Computed values

compound  symmetry  system  experimental value  functional  atomic volume [Å^3/atom]
InGa₆Sb₇  R3m  +1% uniaxial strain along [11-20]  -  PET-OMAD-S (machine-learned potential)  30
ordered Sn₀.₇₅Si₀.₂₅C  P-43m  -  -  SevenNet-l3i5 (machine-learned potential)  15
Pb2ZrSnO6  Fm-3m  at 2.5 GPa  -  AM05  14
SnCl₄  P2/c  -  -  PET-MAD-S 1.6+D3(BJ) (machine-learned potential)  27
ordered Sn₀.₅Ge₀.₅F₄  C2/m  +1% uniaxial strain along [010]  -  PBE+D3(BJ)  13
Sb  P6₃/mmc  -  volume = 25.11 Å³/atom (diffraction)  PBE+D3  30
Hg2Zn2Se3Te  Pm  -  -  DFT (PBEsol)  27
ZrO2  Pca21  -1.6% uniaxial strain along [001]  unstrained ZrO2 (Pca21): volume = 11.28 Å³/atom (diffraction)  MACE-MPA-0 (machine-learned potential)  12
fcc Rh  -  at 10 GPa  Rh (Fm-3m) at ambient pressure: volume = 13.75 Å³/atom (diffraction)  PET-MAD-S 1.6 (machine-learned potential)  13
SnSi₂CGe₂  P3m1  at 15 GPa  -  DFT (PBEsol)  17
CoNiGeSi  P21/m  -2% biaxial strain in the (010) plane  -  DFT (PBEsol)  12
cubic BaTiO₃  -  started as Pm-3m  volume = 13.61 Å³/atom (diffraction)  r²SCAN+rVV10  13